compound & symmetry & case & functional & remark & result & experiment \\
\hline
Ir$_2$Si$_2$U & No. 129 & - & MACE-MPA-0 (machine-learned potential) & not the ground state & atomic volume 16.8 A^3/atom & volume 16.25 Å³/atom (diffraction) \\
ZnMoN2 & P63mc & - & HSEsol & - & calculated VBM–CBM gap 0.52 eV & - \\
Cr$_2$VW & No. 123 & $\mathrm{v_{V}}^{0}$, pure-element reservoirs, 32-atom supercell & r²SCAN+SOC & - & ΔE$_f$ 4.84 eV & - \\
PbTa2V2O11 & R-3m & - & DFT-PBEsol & - & conduction-band effective mass 0.95 mₑ & - \\
AlNiSc & No. 189 & - & DFT (r2SCAN) & doubtful & DOS within ~0.2 eV of E$_F$ 0.697 states/eV per atom & - \\
B$_2$CuO$_5$Ra & No. 5 & - & PBEsol+SOC & - & maximum site-projected spin moment 0.581 μB; maximum absolute local orbital moment 0.036 μB & - \\
Co$_2$Ge$_4$La$_3$(010) surface & No. 12 & 4.2 Å thick & DFT-PBEsol & - & average nearest-neighbor distance ⟨d$_{NN}$⟩ 2.407 Å; film thickness (nucleus to nucleus) 3.045 Å; closest atom–atom distance 2.250 Å & - \\
thortveitite (Sc2Si2O7) & C2/m & Na substituting for Sc, 1 in 6 & DFT (r2SCAN) & - & calculated largest energy gap near the Fermi level 4.768 eV; calculated occupied-unoccupied gap 0.085 eV & - \\
BiI$_2$O$_2$Y & No. 99 & 2D sheet, number of layers: 2 & r²SCAN+D3(BJ) & doubtful & EA 4.57 eV & - \\
Al$_3$In$_4$P$_7$ & No. 160 & $\mathrm{V_{P}}^{0}$ (site 5 of 7), 42-atom supercell & hybrid DFT (HSE06) & doubtful & calculated largest energy gap near the Fermi level 0.293 eV; net spin magnetization integrated over the cell 0.500 μB; maximum site-projected spin moment 0.047 μB & - \\
Ag$_2$RuSc$_3$ & No. 123 & - & PET-OMAD-S (machine-learned potential) & - & atomic volume 18.1 A^3/atom & - \\
Ag2Cu3Al & - & (001) film, about 13 Å thick (on the ordered crystal's own axes) & hybrid DFT (HSE06) & - & calculated VBM–CBM gap 0.00 eV & - \\
GaHfRh$_6$ & No. 123 & $\mathrm{O_{i}}^{0}$, pure-element reservoirs, 32-atom supercell & hybrid DFT (HSE06) & doubtful: it includes the strain energy of another functional's geometry & ΔE$_f$ -0.79 eV & - \\
Cu$_5$Ga$_6$ScSi & No. 8 & near configuration & hybrid DFT (HSE06) & - & DOS within ~0.4 eV of E$_F$ 0.213 states/eV per atom & - \\
B2 AlRu & - & $\mathrm{Nb_{Ru}}$, 1 out of 16 & hybrid DFT (HSE06) & - & DOS within ~0.4 eV of E$_F$ 0.392 states/eV per atom & - \\
IORb$_3$ & No. 194 & $\mathrm{V_{O}}^{0}$, 30-atom supercell & DD-r²SCANH & doubtful & calculated largest energy gap near the Fermi level 2.003 eV; net spin magnetization integrated over the cell 0.000 μB & - \\
Bi$_2$O$_2$Se & No. 139 & $\mathrm{Te_{Se}}$, 1 out of 5 & hybrid DFT (HSE06) & - & unit-cell edge length a 3.898 Å; unit-cell parameter c 12.35 Å; doped-site bond distance d$_{avg}$, averaged over the 20 nearest neighbours 3.580 Å; relative change in volume per atom 1.969 % & - \\
CaP2O4H4 & C2/c & - & vdW-DF-C09 & - & calculated largest energy gap near the Fermi level 5.610 eV; calculated occupied-unoccupied gap 5.610 eV & - \\
AuCuInTi(110) surface & No. 216 & 6.8 Å thick & hybrid DFT (HSE06) & - & DOS within ~0.2 eV of E$_F$ 0.648 states/eV per atom & - \\
Ga6S6TeSe2 & C2/m & - & HSE06+D3(BJ) & doubtful: it includes the strain energy of another functional's geometry & heat of formation -0.61 eV/atom & - \\
Al$_8$Ni$_3$ & No. 12 & $\mathrm{V_{Ni}}^{0}$ (next to 12 Al), supercell of 33 atoms, under aluminum-rich conditions & DFT (r2SCAN) & doubtful: it includes the strain energy of another functional's geometry & ΔE$_f$ 0.55 eV & - \\
Ag$_2$Cu$_3$ & No. 123 & - & DFT (r2SCAN) & - & atomic volume 13.8 A^3/atom & - \\
Mg3BN3 & P4/mmm & Cu substituting for B, 1 in 8 & r²SCAN+rVV10 & - & net spin magnetization integrated over the cell 2 μB; maximum site-projected spin moment 0.218 μB & - \\
AsCa$_4$Cd$_2$PSb$_2$ & No. 8 & - & SCAN+rVV10 & - & heat of formation -0.97 eV/atom & - \\